Simulation summary

Compound	Space group	System	experiment	Functional	Remark	ΔH_f [eV/atom]
In5BAs6	Pm	-	-	PET-OMAD-S (machine-learned potential)	-	0.0
GaAl2N3	I-4m2	-	-	TM	doubtful: it includes the strain energy of another functional's geometry	-1.1
SrPdZn	Pnma	-	-	SOGGA	-	-0.5
AgSnBi	R-3m	-	-	r2SCAN	-	0.1
Hf2Zr2S5O	Cm	-	-	MS-PBEl	doubtful: it includes the strain energy of another functional's geometry	-1.8
YAgSe2	P212121	-	-	HSE06	-	-1.4
SrPt2Si	P6222	-	-	PBEsol	-	-1.0
Rb4Al5In	Imm2	-	-	PET-OMat-S (machine-learned potential)	-	0.0
CaFeNiSi2	I-4m2	-	-	HSE06	doubtful: it includes the strain energy of another functional's geometry	-0.3
ScTaO4	P2/m	2D form, layer number N = 1	-	LDA	doubtful: it includes the strain energy of another functional's geometry	-3.3
Mg6ZnIn2	P-62m	-	-	mBEEF	doubtful: it includes the strain energy of another functional's geometry	-0.1
HgTl	Pm-3m	-	-	SG4	-	0.0
ScBi2SbTe6	Pm	sheet, 1 layer	-	rVV10	-	-0.3
La12Ag2AuZn6Al3	C2/m	-	-	OFR2	doubtful: it includes the strain energy of another functional's geometry	-0.4
MgY4Te5	I4/m	-	-	PBEsol	-	-1.3
ErPt	Pnma	-	formation enthalpy -237 kJ/mol (powder, direct synthesis calorimetry)	PET-OMat-S (machine-learned potential)	-	-1.3